DFT results

formula & symmetry & functional & average volume per atom [Å^3/atom] & experimental value \\
\hline
double perovskite Ba$_{2}$ErRuO$_{6}$ & - & r²SCAN & 14.4 & - \\
AsSe & P-3m1 & r2SCAN+rVV10 & 23.0 & AsSe (P21/c): volume = 26.61 Å³/atom (diffraction) \\
Fe$_{2}$Ni$_{3}$Pd$_{2}$ & C2/m & r²SCAN & 12.4 & - \\
La2Pt6Ge & C2/m & r²SCAN & 19.1 & - \\
K$_{2}$ZrGe$_{2}$O$_{6}$ & C2/m & r²SCAN & 15.2 & - \\
LaThSe$_{2}$ & R$\bar{3}$m & r2SCAN+rVV10 & 26.9 & - \\
Y$_{6}$Si$_{5}$ & Ibam & r²SCAN & 23.8 & - \\
LaPtZnAl$_{2}$ & P4/nmm & r²SCAN & 19.9 & - \\
BiAsSe & C2/m & r2SCAN+rVV10 & 27.5 & - \\
Rb$_{3}$YPu$_{2}$Te$_{6}$ & C2/m & r2SCAN+rVV10 & 38.0 & - \\
Mg$_{6}$Zn$_{5}$Ga & Cmmm & r²SCAN & 17.6 & - \\
Mn2ZnN & Cmcm & r²SCAN & 11.8 & - \\
Mo$_{3}$Te$_{4}$S$_{2}$ & P3m1 & r2SCAN+rVV10 & 23.5 & - \\
Pa$_{2}$BeB$_{10}$ & Pbam & r²SCAN & 9.4 & - \\
Fr3RhF7 & P4/mbm & r²SCAN & 21.6 & - \\
K$_{5}$SrTaP$_{4}$ & Cc & r2SCAN+rVV10 & 30.7 & - \\
Zr$_{2}$Au$_{3}$Al$_{4}$ & Cmce & r²SCAN & 17.6 & - \\
Sc$_{2}$FeGa$_{8}$ & P4/mmm & r²SCAN & 16.4 & - \\
Ba3Th2HfAs6 & C2/m & r2SCAN+rVV10 & 29.9 & - \\
Pb$_{2}$BiFeO$_{6}$ & C2/m & r2SCAN+U & 13.5 & - \\
NaLi$_{3}$Pa$_{2}$S$_{6}$ & C2/m & r²SCAN & 20.8 & - \\
Rb$_{3}$NpO$_{4}$(OH)$_{2}$·3H$_{2}$O & C2/c & r²SCAN & 12.5 & - \\
Ti$_{3}$Ni$_{2}$Cu & Cmmm & r²SCAN & 13.7 & - \\
RhSb$_{2}$ (rhodium diantimonide) & Pnnm & r²SCAN & 22.2 & RhSb2 (P21/c): volume = 21.58 Å³/atom (diffraction) \\
Y$_{4}$P$_{2}$Te & R$\bar{3}$m & r2SCAN+rVV10 & 26.6 & - \\
Ag3IBr2 & Imm2 & r2SCAN+rVV10 & 31.1 & - \\
SrAuGa3 & Cmcm & r²SCAN & 21.0 & - \\
Zn2Ga5Al2 & Ima2 & r²SCAN & 17.6 & - \\
Sc$_{5}$RhPt$_{2}$ & Pbam & r²SCAN & 19.4 & - \\
C$_{10}$H$_{12}$N$_{2}$O$_{7}$ & P1 & r2SCAN+rVV10 & 8.7 & volume = 9.33 Å³/atom (298 K, diffraction) \\
CaPt$_{3}$Ga$_{2}$ & P6/mmm & r²SCAN & 17.8 & - \\
HfZrTiPd$_{4}$P$_{4}$ & Pm & r²SCAN & 16.2 & - \\